DFT results

[PET-MAD-S 1.6 (machine-learned potential)] hexagonal Nb4Zr3HfN8 [P-6m2, no. 187]: formation energy = -1.66 eV atom⁻¹
[DFT (PBEsol)] marcasite-type iron diphosphide: formation energy = -0.68 eV atom⁻¹; vs experiment: formation enthalpy -42 kcal/mol (298 K)
[r2SCAN+D3(BJ)] rhombohedral GaInSeTe [R3m, no. 160], freestanding sheet, 1 layer: formation energy = -0.48 eV atom⁻¹
[PET-OMat-S (machine-learned potential)] orthorhombic InAu2Ag2Y [Imm2, no. 44]: formation energy = -0.39 eV atom⁻¹
[DFT (PBEsol)] monoclinic Zn2HgCdS4 [Cm, no. 8]: formation energy = -0.60 eV atom⁻¹
[PET-OMAD-S (machine-learned potential)] chalcopyrite AGS [I-42d, no. 122]: formation energy = -0.52 eV atom⁻¹; vs experiment: formation enthalpy -302.8 kJ/mol (298 K, EMF)
[MACE-MPA-0 (machine-learned potential)] cubic Ga2RuLi [Fm-3m, no. 225]: formation energy = -0.35 eV atom⁻¹
[DFT (r2SCAN)] monoclinic SnSi3O8 [P2, no. 3]: formation energy = -2.50 eV atom⁻¹
[DFT (r2SCAN)] monoclinic CdZn5Mg2O8 [Pm, no. 6]: formation energy = -1.89 eV atom⁻¹
[DFT (PBE)] monoclinic GaIn5PAs5 [Cm, no. 8]: formation energy = -0.25 eV atom⁻¹
[DFT (LDA)] monoclinic Sn4Ni3Co3TeS3 [Cm, no. 8] (remark: doubtful: it includes the strain energy of another functional's geometry): formation energy = -0.39 eV atom⁻¹
[DFT (PBEsol)] monoclinic Ga3AlO6 [Cm, no. 8]: formation energy = -2.26 eV atom⁻¹
[DFT (PBEsol)] orthorhombic In5P2Sb3 [Imm2, no. 44]: formation energy = -0.09 eV atom⁻¹
[PBEsol+SOC] GeHfSn2Si2N8 [Pm] (remark: doubtful: it includes the strain energy of another functional's geometry): formation energy = -0.56 eV atom⁻¹
[PET-OMat-S (machine-learned potential)] orthorhombic NiPtSi2 [Pmn21, no. 31]: formation energy = -0.55 eV atom⁻¹
[DFT (PBEsol)] orthorhombic NiPt2Fe [Pmmm, no. 47]: formation energy = -0.18 eV atom⁻¹
[PET-MAD-S 1.6 (machine-learned potential)] cubic trisodium bismuthide: formation energy = -0.49 eV atom⁻¹; vs experiment: Na3Bi (hexagonal, P63/mmc): formation enthalpy -0.493 eV/atom (298 K)
[PET-OMAD-S (machine-learned potential)] hexagonal TiSSe [P63mc, no. 186], freestanding sheet, 1 layer (remark: doubtful: it includes the strain energy of another functional's geometry): formation energy = -1.24 eV atom⁻¹
[PBE+D3(BJ)] monoclinic ZrHfSe3Te [Pm, no. 6]: formation energy = -1.21 eV atom⁻¹
[PET-MAD-S 1.6+D3(BJ) (machine-learned potential)] cubic lithium iodide: formation energy = -1.59 eV atom⁻¹; vs experiment: formation enthalpy -270.08 kJ/mol, or -1.3996 eV/atom (single crystal, 298.15 K, solution calorimetry)
[SevenNet-l3i5 (machine-learned potential)] rhombohedral AlGaInScO6 [R3, no. 146]: formation energy = -2.42 eV atom⁻¹
[MACE-MPA-0 (machine-learned potential)] MgZnO2 [R3m]: formation energy = -2.16 eV atom⁻¹
[DFT (r2SCAN)] hexagonal Co6MgGe6 [P6/mmm, no. 191]: formation energy = -0.10 eV atom⁻¹
[DFT (LDA)] rhombohedral AlGaHgO4 [R3m, no. 160] (remark: doubtful: it includes the strain energy of another functional's geometry): formation energy = -2.00 eV atom⁻¹
[DFT (LDA)] BiSbSTe2 [Pm]: formation energy = -0.18 eV atom⁻¹
[MACE-MPA-0+D3(BJ) (machine-learned potential)] trigonal MgCdTe2 [P3m1, no. 156]: formation energy = -0.58 eV atom⁻¹
[SevenNet-0 (machine-learned potential)] trigonal Ni3Al2Be [P-3m1, no. 164]: formation energy = -0.59 eV atom⁻¹
[r2SCAN+rVV10] Bi3SbS2Te3Se [Cm]: formation energy = -0.31 eV atom⁻¹
[MACE-MPA-0 (machine-learned potential)] monoclinic Al3In2As2P3 [Cm, no. 8]: formation energy = -0.42 eV atom⁻¹
[PET-MAD-S 1.6 (machine-learned potential)] gamma-trisilicon tetranitride [Fd-3m, no. 227]: formation energy = -1.14 eV atom⁻¹; vs experiment: formation enthalpy -776 kJ/mol (powder, oxide melt drop solution calorimetry)
[MACE-MPA-0 (machine-learned potential)] monoclinic Mo2Sn2Se7S [Pm, no. 6] (remark: doubtful: it includes the strain energy of another functional's geometry): formation energy = -0.33 eV atom⁻¹
[DFT (PBEsol)] orthorhombic HfGeW2O10 [Pmm2, no. 25]: formation energy = -2.19 eV atom⁻¹